Simulation summary

According to MACE-MPA-0 (machine-learned potential), CuAu-ordered CuInS2 [P-4m2] has a ΔEf of -0.50 eV atom⁻¹. Measurements on CuInS2 (I-42d) find a formation enthalpy of -222 kJ/mol (give or take 0.034, from 902 to 1,110 K, by Knudsen-cell mass spectrometry). According to HSEsol, a sheet of Hf2TiTe6 (remark: doubtful) has an electronic density of states near the Fermi level (within about 0.4 eV) of 0.192 states/eV per atom. According to r²SCAN+rVV10, Sb_W (site 3 of 3) in MoS2Te6W3 [Pmm2] (1 out of 6) (remark: doubtful) has a ΔE_sub of 2.83 eV. According to BLYP, Ag2BaGa2Mg2 (11-20) [R-3m] (11.3-Å-thick slab) (remark: doubtful: it includes the strain energy of another functional's geometry) has a surface energy γ of 0.55 J m-2. According to PBEsol, C2Nb2Ti (110) [C2/c] (17.8-Å-thick slab) has a workfunction of 3.65 eV. According to PBEsol, Ge2MnRhSr (100) [I-4m2] (8.2-Å-thick slab) has a net magnetic moment μ of 0.60 μB/atom. At the r²SCAN level, ScNiPt3Au [R3m] shows an electronic density of states near the Fermi level (within about 0.4 eV) of 0.643 states/eV per atom, a VRH shear modulus G of 78.33 GPa, an E_VRH of 207.6 GPa, an isotropic Poisson ratio (VRH) of 0.325, a polycrystalline longitudinal elastic wave velocity vl of 4.438 km/s and a S-wave velocity of the polycrystalline material of 2.258 km/s. According to PBEsol, Bi_Si (site 2 of 2) in Co6Hf2Si6Zr [Fmmm] (1 out of 18) has an electronic density of states near the Fermi level (within about 0.4 eV) of 0.600 states/eV per atom. According to PBEsol, CoFeMnV (110) [F-43m] (6.0-Å-thick slab) (remark: doubtful) has a surface energy γ of 2.89 J m-2. According to SOGGA, Fe3In [P63/mmc] (remark: doubtful: it includes the strain energy of another functional's geometry) has a ΔEf of 0.12 eV atom⁻¹. According to SG4, NiP7Zn4 [P1] (far configuration) (remark: doubtful: it includes the strain energy of another functional's geometry) has an E_int of the pair (< 0 for attraction) of -1.528 eV. According to PET-OMat-S (machine-learned potential), Al4CoIr5 (110) [P4/mmm] (8.4-Å-thick slab) has a surface energy γ of 1.94 J m-2. According to PBEsol, BaSrCd2Cr4O16 [P-4m2] (remark: doubtful: two programs disagree under PBEsol) has an electron band mass of 1.87 m_0. At the HSE12s level, W5Ag2 [C2/m] shows a theoretical energy band gap of 0.00 eV. According to r²SCAN, Sn_Cu in orthorhombic CuGeO3 [Pmma] (1 out of 6) (remark: not the ground state; doubtful: the moment doesn't fit the electron count, so bands are partly filled on this k-mesh) has a total spin magnetic moment of the cell of 3.167 μ_B and a largest atomic spin magnetic moment of 0.554 μ_B. At the HSE06 level, Sb_Si in Ba2CuO7Si2 [P-421m] (1 out of 8) (remark: doubtful) shows a theoretical largest eigenvalue gap in the neighborhood of the Fermi level of 2.207 eV. At the HSE06 level, GeLaSeY (11-20) [R3m] (4.2-Å-thick slab) shows an EA of 2.84 eV. According to PBEsol, LaV6Sn6 [P6/mmm] has a B0 of 129 GPa. According to MS0, a (110) film of ScPtAgIn (about 12 Å thick) has a workfunction of 4.14 eV. According to PET-OMat-S (machine-learned potential), CdS (11-20) [R3m] (6.2-Å-thick slab) has a surface energy γ of 0.35 J m-2. According to HSE06, a slab cut parallel to the (11-20) plane of Co2NiSi3 (t_film ≈ 8 Å, surface ∥ parent {110}_cubic) has a theoretical energy band gap of 0.00 eV. At the PBEsol level, AgIn [P6/mmm] shows a cell volume per atom of 22.2 Å³/atom. According to HSE06, BaKSb (11-20) [P63/mmc] (8.9-Å-thick slab) has a theoretical energy band gap of 0.61 eV. According to AM05, SZr [P4/nmm] has an electronic density of states near the Fermi level (within about 0.4 eV) of 0.629 states/eV per atom.